First-principles data

| compound | symmetry | measured | functional | remark | result |
|---|---|---|---|---|---|
| TmCo3B2 | P6/mmm | - | DFT-PBE | 4f levels left out | calculated band gap 0.0 eV |
| NiCN2 | P63/mmc | - | DFT-PBE | - | density 4.16 g/cm³; energy above competing phases 286 meV/atom; cohesive energy 5.51 eV/atom |
| MnSc2Se4 | Cmmm | MnSc2Se4 (Fd-3m): ordered moment 3.57 μB (for Mn, 1.25 K, neutron powder diffraction), saturation moment per atom 0.6786 μB (single crystal, in a saturating field, 0.5 K, pulsed-field magnetization to 23 T) | r2SCAN+rVV10 | the magnetic order is undecided | largest atomic moment 4.25 μB; magnetisation 0.00 T; size of the spin polarisation at Fermi level 0.0 %; lead of parallel spins over the best other order -2 meV per magnetic atom |
| Al3MoO6 | Pna21 | - | r2SCAN+U | - | density 4.60 g/cm³; energy above competing phases 59 meV/atom |
| KNaMn2O4 | C2/m | - | r2SCAN+rVV10 | - | volume 12 Å³ per atom |
| Th2IrCl2 | P-3m1 | - | HSE06+D3 | - | formation energy -1.6 eV per atom |
| Nb3Ni20B6 | Fm-3m | - | DFT-r2SCAN | - | magnetic moment 0.0 μB per atom |
| Y2GeI2 | P-3m1 | - | r2SCAN+D4 | - | volume 33 Å³ per atom |
| K2BeO2 | P21/c | - | DFT-r2SCAN | - | calculated band gap 3.7 eV |
| CsTl4F5 | I4 | - | HSEsol | - | calculated least direct gap 4.01 eV; calculated band gap with spin-orbit coupling 3.69 eV; density 7.61 g/cm³; energy above competing phases 54 meV/atom |
| LaIrSi | P4/nmm | - | DFT-PBE | - | density 9.09 g/cm³; energy above competing phases 50 meV/atom; cohesive energy 6.31 eV/atom; states at Fermi level 0.22 per eV per atom |
| BaP2N4 | P-62m | - | DFT-r2SCAN | - | bulk modulus 121 GPa |
| NaAlSiS4 | I-4 | - | DFT-HSE06 | - | formation energy -1.1 eV per atom |
| Li2Fe3Te2O12 | R-3 | - | r2SCAN+U | - | largest atomic moment 3.97 μB; magnetisation 0.00 T |
| BaRh3Pb2 | P6/mmm | - | DFT-r2SCAN | - | volume 22 Å³ per atom |
| AgAuSe | Pbcm | - | DFT-HSE06 | - | calculated least direct gap 1.55 eV |